We ran DFT-LDA on Cu2CoI4 (space group I-42m) and found that its net magnetization is 0.00 μB/atom.
We ran HSE06 hybrid DFT on CaMgRh2N2 (space group Fmmm) and found that its DOS within ~0.4 eV of E_F is 0.319 states/eV per atom, its largest normal-mode wavenumber at the simulation cell's Brillouin-zone center is 859.0 cm⁻¹ and its E_mix (ref. CaRhN and MgRhN, both P42/mmc) is 25.04 meV/atom.
We ran PET-OMat-S (machine-learned potential) on PtCuAl2 (space group I4/mmm) (remark: doubtful: it relaxed to a cell whose proportions differ from the given one's by over 8%) and found that its shear modulus (VRH average) is 39.28 GPa, its isotropic Young's modulus in the Voigt–Reuss–Hill (VRH) scheme is 108.8 GPa, its elastic constant C11 is 237.2 GPa, its elastic constant C12 is 89.90 GPa, its elastic constant C13 is 149.5 GPa and its elastic constant C33 is 163.6 GPa.
When WRh3 (space group P63/mmc) is calculated with HSE06 hybrid DFT (remark: doubtful), the DOS within ~0.2 eV of E_F is 0.556 states/eV per atom.
When ZnTiF6 (space group Fm-3m) (biaxial ε_∥ = +1.5%, (001) plane) is calculated with r2SCAN meta-GGA (remark: without LO-TO splitting), the top zone-centre optical mode is 664 cm⁻¹.
We ran r2SCAN meta-GGA on BaPtZn2 (space group R-3m) and found that its V/N is 23.8 Å³ per atom.
We ran optB88-vdW on Na3SbS4 (space group P-43m) and found that its heat of formation is -0.82 eV atom⁻¹.
We ran GGA-PBEsol on K2CsSbO4 (space group I-4) (remark: without LO-TO splitting) and found that its top zone-centre optical mode is 692 cm⁻¹.
We ran GGA-PBEsol on KRhO2 (space group P-3m1) and found that its bulk modulus B is 122 GPa.
When Sc4SnC2Sb (space group P-6m2) is calculated with MACE-MPA-0 (machine-learned potential), the elastic constant C44 is 48.11 GPa, the ν_VRH is 0.230, the polycrystalline longitudinal sound velocity is 5.648 km/s, the polycrystalline transverse sound velocity is 3.344 km/s and the Debye temperature (elastic) is 418.7 K.
When ordered Cd0.2Zn0.8O (space group C2/m) (at the lattice parameters of MgZn4O5) is calculated with DD-RSH-CAM, the calculated min. direct gap is 4.236 eV.
We ran vdW-DF3-opt2 on VCu (space group Pmma) (on the lattice of VPt) and found that its DOS within ~0.2 eV of E_F is 1.072 states/eV per atom and its mean carrier speed at the Fermi energy is 2.694 10⁵ m/s.
We ran HSE06 hybrid DFT on antiperovskite Mn3InN (space group Pm-3m) and found that its lowest ω_opt(Γ) (< 0 if imaginary) is 135.3 cm⁻¹.
We ran MACE-MPA-0 (machine-learned potential) on MnFe2Co3 (space group P4/mmm) (biaxial ε_∥ = -2.4%, (110) plane) and found that its V/N is 11.4 Å³ per atom.
We ran GGA-PBEsol on Si2CN4 (space group Aea2) (uniaxial strain ε = +2.4% along [100]) and found that its V/N is 13.5 Å³ per atom.
When Pt4I5Br3 (space group P1) is calculated with PET-OMat-S (machine-learned potential), the bulk modulus B is 3 GPa.
We ran SOGGA on Ti4AgAl3 (space group Pmmm) and found that its heat of formation is -0.30 eV atom⁻¹.
When LaAg2InO4 (space group P-3m1) is calculated with r2SCAN meta-GGA, the V/N is 17.2 Å³ per atom.
When MgHgTe2 (space group Pmn21) is calculated with GGA-PBEsol, the polycrystalline transverse sound velocity is 1.468 km/s and the Debye temperature (elastic) is 151.8 K.
We ran r2SCAN+rVV10 on Sc3Tl2InS6 (space group C2/m) and found that its V/N is 22.7 Å³ per atom.
When Ti2Ni3Al (space group P4/mmm) (at the lattice parameters of Ti2Ru3Al) is calculated with HSE06 hybrid DFT, the DOS within ~0.2 eV of E_F is 0.581 states/eV per atom.
When NaCdIrH6 (space group F-43m) is calculated with PET-MAD-S 1.6 (machine-learned potential), the lowest ω_opt(Γ) (< 0 if imaginary) is 76.10 cm⁻¹.
We ran r2SCAN meta-GGA on NaCaLuH6 (space group P-6) (biaxial ε_∥ = -0.5%, (0001) plane) and found that its perpendicular strain ε_⊥ along the (0001) normal is 0.161 %.
When ordered In0.5Ga0.5P0.5Sb0.5 (space group Pmm2) is calculated with DFT-LDA, the heat of formation is -0.13 eV atom⁻¹.
When ordered In0.5Al0.5P (space group I-42d) is calculated with rVV10, the calculated min. direct gap is 1.504 eV. Experiment gives In0.5Al0.5P (alloy, F-43m) a smallest direct gap of 2.69 eV (film, 5 K).
We ran HSE06 hybrid DFT on ordered Sc0.2Al0.4Ga0.4N (space group R3m) and found that its V/N is 11.6 Å³ per atom.
When Ta2O5 (space group Pmmn) is calculated with GGA-PBEsol, the V/N is 13.8 Å³ per atom. In experiments on Ta2O5 (Pmmm), the volume is 12.73 Å³/atom (diffraction).
We ran HSE06 hybrid DFT on BaAuO2 (space group C2/m) and found that its V/N is 23.3 Å³ per atom.
When CoSnCl6 (space group R-3) is calculated with HSE06 hybrid DFT (remark: doubtful: it includes the strain energy of another functional's geometry), the heat of formation is -0.98 eV atom⁻¹.
We ran GGA-PBEsol on TiPdGe (space group P-62m) (biaxial ε_∥ = +1.2%, (0001) plane) and found that its lowest ω_opt(Γ) (< 0 if imaginary) is 83.88 cm⁻¹.
We ran HSE06 hybrid DFT on CaYPt2 (space group P4/mmm) (uniaxial strain ε = -1.5% along [001]) (remark: without LO-TO splitting) and found that its top zone-centre optical mode is 236 cm⁻¹.
When RuGe2 (space group C2/m) (uniaxial strain ε = +1% along [100]) is calculated with DFT-LDA, the V/N is 15.3 Å³ per atom.